Y2Se2Te, sheet by HSE06 -> calculated minimum direct energy gap 2.227 eV
KTlBr2 (space group P-3m1) by PBE0 -> calculated minimum direct energy gap 4.850 eV
orthorhombic Pb₃ZrTi₂O₉ (space group Pmm2, #25) by HSE06 -> calculated minimum direct energy gap 3.620 eV
8H-zinc sulphide (space group P6₃mc, #186) by PBE0@PBE -> calculated minimum direct energy gap 3.909 eV; vs experiment: band gap = 3.83 eV (8H)
HfSeTe, sheet by HSE03 -> calculated minimum direct energy gap 1.136 eV
rhombohedral ordered Mg₀.₅Zn₀.₅O (space group R3m, #160), +1% (0001) biaxial strain by WC -> calculated minimum direct energy gap 1.712 eV; vs experiment: Mg0.5Zn0.5O (alloy, P63mc): band gap = 4.5 eV (film)
orthorhombic AlB₂N₃ (space group Cmcm, #63), 8 GPa by rev-vdW-DF2 -> calculated minimum direct energy gap 2.872 eV
orthorhombic ZrSiO₄ (zirconium orthosilicate) (space group Pmc2₁, #26) by PBE0 -> calculated minimum direct energy gap 7.259 eV
SnO2 (space group P42/nmc) by HSE03 -> calculated minimum direct energy gap 2.496 eV; vs experiment: SnO2 (rutile, P42/mnm): band gap = 3.8 eV (powder, UV-vis-NIR diffuse reflectance)
anatase titania, 4 GPa by PBE -> calculated minimum direct energy gap 2.412 eV; vs experiment: TiO2 (anatase, I41/amd) at ambient pressure: smallest direct gap = 3.5 eV
orthorhombic ordered W₀.₂₅Mo₀.₇₅Te₂ (space group Pmm2, #25), -0.8% (010) biaxial strain by PBE -> calculated minimum direct energy gap 0.762 eV
orthorhombic Sb₂GeO₅ (space group Cmc2₁, #36), +2.25% shear deformation between [100] and [001] by PBE -> calculated minimum direct energy gap 2.356 eV